{"compound": "LuCuS2", "space_group": "Pnma", "method": "r2SCAN", "density-of-states mass of the electrons [mₑ]": 1.62, "electron mass in the lightest direction [mₑ]": 0.30, "electron mass in the heaviest direction [mₑ]": 2.21, "electrons' distance to the next band at their edge [eV]": 0.25, "density-of-states mass of the holes [mₑ]": 1.11, "hole mass in the lightest direction [mₑ]": 0.82}
{"compound": "hexagonal B5Nb3", "space_group": "P-62m, #189", "method": "r2SCAN", "formation energy [eV/atom]": -0.75}
{"compound": "rhombohedral CaS2Y", "space_group": "R-3m, #166", "method": "r2SCAN+rVV10", "density [g/cm³]": 3.71, "energy above competing phases [meV/atom]": 17, "cohesive energy [eV/atom]": 5.56, "states at Fermi level [per eV per atom]": 0.33}
{"compound": "tetragonal O4PbW", "lab value": "band gap 4.7 eV (thermoluminescence and photocurrent)", "method": "r2SCAN", "calculated band gap [eV]": 3.66}
{"compound": "hexagonal Br2Lu", "space_group": "P63/mmc, #194", "method": "PBE", "formation energy [eV/atom]": -1.52}
{"compound": "rhombohedral Li5Nb5O24W3", "space_group": "R3, #146", "method": "r2SCAN", "hydrostatic piezoelectric coefficient [pC/N]": 9.6, "least principal strain coefficient in a field along the polar axis [pC/N]": 0.1, "largest piezoelectric shear coefficient [pC/N]": 165.9, "largest coupling of a shear thickness vibration [%]": 66.7}
{"compound": "orthorhombic AgTbTe2", "space_group": "P212121, #19", "system": "temperature: 300, mass of: Te, mass: 79.0", "method": "Boltzmann equation in r2SCAN, with Te's mass set to 79", "share of the lattice thermal conductivity that is tunnelling between modes at 300 K by the Boltzmann equation in r2SCAN, with one element's mass changed [%]": 23, "share of the heat-carrying phonons' scattering that is by four-phonon collisions at 300 K by the Boltzmann equation in r2SCAN, with one element's mass changed [%]": 14, "free path beyond which half of the heat is carried at 300 K by the Boltzmann equation in r2SCAN, with one element's mass changed [nm]": 35.7}
{"compound": "tetragonal Br4PbRa", "space_group": "P4/mmm, #123", "method": "HSE06", "calculated least direct gap [eV]": 3.67}
{"compound": "monoclinic Ca2HoO6Ta", "space_group": "P21/c, #14", "method": "r2SCAN", "remark": "4f moments left out", "magnetic moment [μB/atom]": 0.00}
{"compound": "PbHgF6", "space_group": "R-3", "method": "r2SCAN", "highest vibration at Γ, without the longitudinal shift [cm⁻¹]": 520, "frequency of the strongest Raman line [cm⁻¹]": 520, "scattering efficiency of the strongest Raman line above 50 cm⁻¹ [10⁻⁹ per cm and steradian]": 875.2, "scattering efficiency of all the Raman lines above 50 cm⁻¹, longitudinal ones aside [10⁻⁹ per cm and steradian]": 1188.2, "share of the strongest Raman line in the area of all above 50 cm⁻¹, longitudinal ones aside [%]": 74}
{"compound": "tetragonal B3C2Ni2Ti2", "space_group": "I4/mmm, #139", "method": "PBE", "density [g/cm³]": 5.06, "energy above competing phases [meV/atom]": 299, "cohesive energy [eV/atom]": 6.42, "states at Fermi level [per eV per atom]": 0.51}
{"compound": "orthorhombic Au2BrCl", "space_group": "Cmm2, #35", "method": "HSE06", "calculated band gap [eV]": 2.48}
{"compound": "rhombohedral BIrO3Sn3", "space_group": "R3, #146", "method": "r2SCAN+rVV10", "magnetic moment [μB/atom]": 0.00}
{"compound": "tetragonal BaO2", "system": "gap: HSE06, wavelength: 589, thickness: 500", "method": "r2SCAN+rVV10 with independent particles and HSE06's gap", "spread of the onset of absorption between polarisations [eV]": 0.07, "absorption coefficient at 589 nm [per μm]": 0.00, "limiting solar efficiency of a film 500 nm thick [%]": 0.0, "electronic permittivity by independent particles": 3.32, "Abbe number": 51.0}
{"compound": "tetragonal BeCrO4", "space_group": "I-4, #82", "method": "r2SCAN", "hole mass in the heaviest direction [mₑ]": 7.26, "density-of-states mass of the holes [mₑ]": 10.45, "holes' distance to the next band at their edge [eV]": 0.00, "holes' least distance to the next band, among the states near their edge [eV]": 0.00}
{"compound": "orthorhombic Cs2Te5", "space_group": "Cmcm, #63", "method": "r2SCAN+rVV10", "volume [Å³/atom]": 41.7}